compound  space group  system  method  remark  result  expt.
W<sub>2</sub>MoN<sub>3</sub>  P-6m2, No. 187  -2% uniaxial strain parallel to [1-100]  GGA-PBEsol  -  calculated energy gap 0.00 eV  -
TiNbMo2  Imm2  +2.4% biaxial strain in the (001) plane, other dimensions held  rev-vdW-DF2  -  DOS within ~0.2 eV of E<sub>F</sub> 0.961 states/eV per atom; energy relative to the unstrained structure 24.93 meV/atom; ⟨σ<sub>∥</sub>⟩ (tension positive) 9.465 GPa  -
InGa<sub>3</sub>Te<sub>2</sub>Se<sub>2</sub>  P3m1, No. 156  -  HSE06+D3(BJ)  -  calculated lowest direct bandgap 0.599 eV  -
MoS2  -  sheet, +0.8% uniaxial strain in its plane, at right angles to a shortest lattice vector  DFT-LDA  -  energy relative to the unstrained structure 0.800 meV/atom; 2D uniaxial stress σ (positive in tension) 1.103 N/m  -
ordered Sc<sub>0.5</sub>In<sub>0.5</sub>N  C2/m, No. 12  -  GGA-PBEsol  -  ΔH<sub>f</sub> -0.92 eV/atom  -
In<sub>3</sub>GaN<sub>2</sub>As<sub>2</sub>  P-4m2, No. 115  biaxially strained by +2% in the (100) plane, cell otherwise fixed  PBE+D3  -  DOS within ~0.4 eV of E<sub>F</sub> 0.186 states/eV per atom  -
cubic strontium stannate  -  -2% uniaxial strain parallel to [111]  TPSS  -  calculated energy gap 1.47 eV  unstrained SrSnO3 (Pnma): band gap = 4.0 eV (approximate value)
SrLuCuS<sub>3</sub>  Cmcm, No. 63  -  PET-OMAD-S (machine-learned potential)  -  average volume per atom 20.4 Å³ per atom  volume = 21.15 Å³/atom (298 K, diffraction)
ordered Hf<sub>0.2</sub>Ti<sub>0.8</sub>N  I4/m, No. 87  -  WC  -  calculated energy gap 0.00 eV  -
ordered WS<sub>1.25</sub>Se<sub>0.75</sub>  Pm, No. 6  -  DFT-LDA  doubtful  effective mass of electrons 0.50 mₑ  -
Pb2LaNbO6  Pmm2  -  r2SCAN meta-GGA  -  calculated energy gap 2.20 eV  -
PbAl<sub>2</sub>B<sub>2</sub>O<sub>7</sub>  R32, No. 155  -  PBE0@PBE  -  calculated lowest direct bandgap 6.954 eV  -
CaMg2Bi2  P-3m1  -0.5% biaxial strain in the (0001) plane  PBE+D3(BJ)  -  m<sub>h</sub>* (harmonic average over directions) 0.118 mₑ; energy relative to the unstrained structure 0.381 meV/atom; ⟨σ<sub>∥</sub>⟩ (tension positive) -0.440 GPa  unstrained CaMg2Bi2 (P-3m1): hole mass = 0.46 m_e (single crystal, density-of-states mass from room-temperature Seebeck and Hall data)
ordered Mg<sub>0.2</sub>Zn<sub>0.8</sub>S  R3m, No. 160  -  r²SCAN+D3(BJ)  doubtful: it includes the strain energy of another functional's geometry  ΔH<sub>f</sub> -1.16 eV/atom  -
InBN<sub>2</sub>  P-6m2, No. 187  -  PET-MAD-S 1.6 (machine-learned potential)  doubtful: it includes the strain energy of another functional's geometry  ΔH<sub>f</sub> 1.13 eV/atom  -
BaSrTi<sub>2</sub>O<sub>6</sub> (BST50)  Cm, No. 8  -2% (001) biaxial strain  MACE-MPA-0+D3(BJ) (machine-learned potential)  -  lowest ω<sub>opt</sub>(Γ) (< 0 if imaginary) 99.85 cm⁻¹  -
SrGe<sub>2</sub> (strontium digermanide)  P-3m1, No. 164  -  GGA-PBE  -  lowest ω<sub>opt</sub>(Γ) (< 0 if imaginary) 110.4 cm⁻¹  -
LiCl  P63mc  +4.5% shear strain between [0001] and [11-20]  PET-MAD-S 1.6 (machine-learned potential)  -  lowest ω<sub>opt</sub>(Γ) (< 0 if imaginary) 66.54 cm⁻¹  -
ordered Sn<sub>0.5</sub>Ge<sub>0.25</sub>Si<sub>0.25</sub>  Pm, No. 6  -  rev-vdW-DF2  -  DOS within ~0.4 eV of E<sub>F</sub> 0.096 states/eV per atom  -
ordered CdS<sub>0.5</sub>Se<sub>0.5</sub>  Amm2, No. 38  -  DFT-LDA  -  DOS within ~0.2 eV of E<sub>F</sub> 0.054 states/eV per atom  -
ordered Si<sub>0.5</sub>Ge<sub>0.5</sub>  Imm2, No. 44  -  GFN1-xTB (tight binding)  -  average volume per atom 23.2 Å³ per atom  -
Ag<sub>3</sub>CuIn<sub>8</sub>  C222, No. 21  biaxially strained by -4.5% in the (001) plane, cell otherwise fixed  r2SCAN meta-GGA  -  calculated energy gap 0.00 eV  -
ScZnInO<sub>4</sub>  R3m, No. 160  -  GGA-PBEsol  -  lowest ω<sub>opt</sub>(Γ) (< 0 if imaginary) 79.34 cm⁻¹  -
TaTiO<sub>4</sub>  Cmmm, No. 65  -  GGA-PBEsol  -  magnetization M 0.10 μB per atom  -
Sr<sub>2</sub>HfZrO<sub>6</sub>  P4mm, No. 99  -  GGA-PBEsol  -  ΔH<sub>f</sub> -3.42 eV/atom  -
HfB2  P6/mmm  on the lattice of AlB2  GGA-PBEsol  -  DOS within ~0.2 eV of E<sub>F</sub> 0.088 states/eV per atom; Voigt–Reuss–Hill shear modulus 360.6 GPa; E<sub>VRH</sub> 851.4 GPa; elastic constant C<sub>11</sub> 915.0 GPa; elastic constant C<sub>12</sub> 153.4 GPa; elastic constant C<sub>13</sub> 279.8 GPa  unstrained HfB2 (P6/mmm): shear modulus = 228 GPa, Young's modulus = 500 GPa (298 K)
Ni<sub>2</sub>Pd<sub>2</sub>GeSi<sub>3</sub>  Pm, No. 6  -  GGA-PBEsol  -  average volume per atom 13.6 Å³ per atom  -
ordered Si<sub>0.5</sub>Sn<sub>0.5</sub>  Fmmm, No. 69  -3.6% (010) biaxial strain  GGA-PBEsol  -  energy relative to the unstrained structure 25.08 meV/atom; ⟨σ<sub>∥</sub>⟩ (tension positive) -3.721 GPa  -
Bi2TiAlO6  Amm2  -  GGA-PBEsol  -  average volume per atom 11.8 Å³ per atom  -
SrZrO3  P63/mmc  -  r2SCAN meta-GGA  -  effective mass of electrons 0.66 mₑ  -
Fe<sub>2</sub>Co<sub>3</sub>Ni<sub>3</sub>  Pmc2<sub>1</sub>, No. 26  applied [001]–[010] shear of +5.4%  GGA-PBEsol  -  magnetization M 1.46 μB per atom  -
TiSnSe4  Pmc21  -  rVV10  -  average volume per atom 25.2 Å³ per atom  -